Computed values

Formula	Symmetry	System	Theory	Result	observed
La3TiAlS7	No. 173	-	LDA	N(E) within ~0.4 eV of E_F 0.324 states/eV per atom; spin polarization near the Fermi level 45.03 %; largest local spin magnetic moment μ_spin 1.235 μ_B	-
Hf3ZrP4	P3m1	-	GGA-PBEsol	N(E) within ~0.4 eV of E_F 0.264 states/eV per atom	-
Fe3S4	No. 176	-	GGA-PBEsol	N(E) within ~0.4 eV of E_F 0.895 states/eV per atom; spin polarization near the Fermi level -31.60 %; largest local spin magnetic moment μ_spin 1.204 μ_B	Fe3S4 (Fd-3m): ordered moment 3.25 μB (for Fe, on the octahedral site, the larger of the two, at 10 K, by neutron powder diffraction)
Co2AuSe4	I41/amd	neutral Co vacancy, 28-atom cell	HSEsol	N(E) within ~0.4 eV of E_F 0.352 states/eV per atom	-
La5Ga2Sn	No. 140	-	r2SCAN+rVV10	N(E) within ~0.4 eV of E_F 0.981 states/eV per atom	-
TiTa5NiPt	No. 25	-	HSE12s	N(E) within ~0.4 eV of E_F 0.557 states/eV per atom; ΔE_mix vs. P-4m2 TiTa5Pt2 and P-4m2 TiTa5Ni2 4.894 meV atom⁻¹	-
V2S	No. 129	neutral S-on-vanadium antisite (14-fold site), supercell of 24 atoms	HSE06+D3(BJ)	N(E) within ~0.4 eV of E_F 0.487 states/eV per atom	-
LaIrAl6	No. 123	-	HSE	N(E) within ~0.4 eV of E_F 0.266 states/eV per atom	-
Ti7Al6	No. 166	neutral Ti monovacancy (6-fold site), supercell of 52 atoms	r²SCAN	N(E) within ~0.4 eV of E_F 0.763 states/eV per atom	-
WMo2ReS8	No. 8	-	rev-vdW-DF2	N(E) within ~0.4 eV of E_F 0.470 states/eV per atom	-
AuAg6In2	No. 12	neutral Ag-on-In antisite, supercell of 36 atoms	SOGGA	N(E) within ~0.4 eV of E_F 0.286 states/eV per atom	-
Nb2CN	No. 187	As-on-N substitution (site 2 of 2), on 1 of 12 sublattice sites	GGA-PBEsol	N(E) within ~0.4 eV of E_F 0.506 states/eV per atom	-